Computed values

## Nb8Ag in I4/mmm, under biaxial strain of +0.5% in the (001) plane
PET-OMat-S (machine-learned potential) results
remark: without LO-TO splitting
highest zone-center phonon frequency: 208 cm⁻¹

## Cu2InGaSe4 in I-4
PBEsol results
remark: without LO-TO splitting
highest zone-center phonon frequency: 231 cm⁻¹

## NbPt6Ga in P4/mmm
MACE-MPA-0 (machine-learned potential) results
remark: without LO-TO splitting
highest zone-center phonon frequency: 199 cm⁻¹

## Sn2Sb2STe4 in P-3m1
rVV10 results
remark: without LO-TO splitting
highest zone-center phonon frequency: 181 cm⁻¹

## Pb6STe5 in P-3m1
LDA results
remark: without LO-TO splitting
highest zone-center phonon frequency: 186 cm⁻¹

## AuCd-type MoPt, under biaxial strain of -1.6% in the (010) plane
PBEsol results
remark: without LO-TO splitting
highest zone-center phonon frequency: 241 cm⁻¹

## Co3Si in P63/mmc, +1% biaxial strain in the (10-10) plane
PBEsol results
remark: without LO-TO splitting
highest zone-center phonon frequency: 357 cm⁻¹

## TiNBr in R-3m, -3% uniaxial strain along [11-20], other dimensions held
MACE-MPA-0+D3(BJ) (machine-learned potential) results
remark: without LO-TO splitting
highest zone-center phonon frequency: 551 cm⁻¹

## Fe3Si in Fm-3m, -2.4% uniaxial strain along [110]
HSE06 results
remark: without LO-TO splitting
highest zone-center phonon frequency: 336 cm⁻¹

## ordered Mg0.75Cd0.25O in Cmmm, external pressure of 10 GPa
r2SCAN results
remark: without LO-TO splitting
highest zone-center phonon frequency: 638 cm⁻¹

## CsAcSeTe in R3m
PET-OMat-S (machine-learned potential) results
remark: without LO-TO splitting
highest zone-center phonon frequency: 125 cm⁻¹

## MnTe2 in P63/mmc
rVV10 results
remark: not the ground state; without LO-TO splitting
highest zone-center phonon frequency: 213 cm⁻¹
experimental value: MnTe2 (Pa-3): highest zone-centre phonon = 183 cm⁻¹ (single crystal, polarised Raman scattering)

## Ca3Zn2Ga in P4/mmm, +1% biaxial (100) strain at constant perpendicular cell length
HSE06 results
remark: without LO-TO splitting
highest zone-center phonon frequency: 178 cm⁻¹

## CsKPdGe2 in P-6m2
LDA results
remark: without LO-TO splitting
highest zone-center phonon frequency: 402 cm⁻¹

## Hf2PdNi3Al2 in P-4m2
PBEsol results
remark: without LO-TO splitting
highest zone-center phonon frequency: 292 cm⁻¹

## ordered W0.5Mo0.5Pt2 in P4/mmm
EAM (force field) results
remark: without LO-TO splitting
highest zone-center phonon frequency: 181 cm⁻¹